Simulation summary

At the PET-MAD-S 1.6 (machine-learned potential) level, HgZnS2 in Pmn21 shows a volume per atom of 22.6 Å3/atom. According to PET-OMAD-S (machine-learned potential), tetragonal Au$_6$MgPd in I4/mmm has a volume per atom of 16.5 Å3/atom. According to MACE-MPA-0 (machine-learned potential), orthorhombic ordered Sn$_{0.5}$Si$_{0.5}$O$_2$ in Pmmm has a volume per atom of 10.4 Å3/atom. According to GFN1-xTB (tight binding), monoclinic Bi$_2$Se$_3$ in Cm has a volume per atom of 25.8 Å3/atom. In the lab, Bi2Se3 (R-3m) shows a volume of 28.38 Å³/atom (diffraction). At the HISS level, tetragonal ordered ScP$_{0.5}$Sb$_{0.5}$ in P4/mmm shows a volume per atom of 22.1 Å3/atom. According to OFR2, orthorhombic AlHf$_2$Ru$_4$Ti in Pmmm has a volume per atom of 15.2 Å3/atom. According to r²SCAN+D3(BJ), monoclinic Bi$_3$S$_3$Te in Cm has a volume per atom of 27.8 Å3/atom. At the PET-OMat-S (machine-learned potential) level, orthorhombic B$_8$CrFeLa$_2$ in Amm2 shows a volume per atom of 10.7 Å3/atom. According to Stillinger-Weber (force field), Cd3Zn2S3Te2 in I-4m2 has a volume per atom of 26.1 Å3/atom. According to HSE, monoclinic Al$_5$Cu$_2$NiRu$_2$ in Cm has a volume per atom of 14.1 Å3/atom. According to vdW-DF, tetragonal NbSe$_4$Y in I4$_1$/a has a volume per atom of 28.4 Å3/atom. At the r²SCAN+D3(BJ) level, tetragonal CuPd$_2$Sc$_3$ in P4/mmm shows a volume per atom of 17.2 Å3/atom. At the SevenNet-l3i5 (machine-learned potential) level, rhombohedral ordered Mg$_{0.4}$Cd$_{0.6}$S$_{0.6}$Te$_{0.4}$ in R3m shows a volume per atom of 28.9 Å3/atom. At the SevenNet-0 (machine-learned potential) level, orthorhombic Co$_2$LaPt$_3$ in Cmmm shows a volume per atom of 17.5 Å3/atom. At the r²SCAN+rVV10 level, orthorhombic ordered RbI$_{1.75}$Cl$_{0.25}$ in Amm2 shows a volume per atom of 46.0 Å3/atom. According to GFN1-xTB (tight binding), trigonal ordered NbSe$_{0.25}$S$_{1.75}$ in P3m1 (remark: doubtful: it relaxed to a cell whose proportions differ from the given one's by over 8%) has a volume per atom of 15.7 Å3/atom.